Simulation summary

collapsed tetragonal Ca122, (101) surface, 11.0 Å film
functional: DFT-PBE
remark: doubtful
work function: 4.6 eV
measured: CaFe2As2 (122-type iron arsenide, I4/mmm): work function = 2.7 eV ((001) face, photoemission spectroscopy)

Ti2HgSn [Pmmm]
functional: DFT-PBE
density of states within about 0.4 eV of the Fermi level: 0.822 states/eV per atom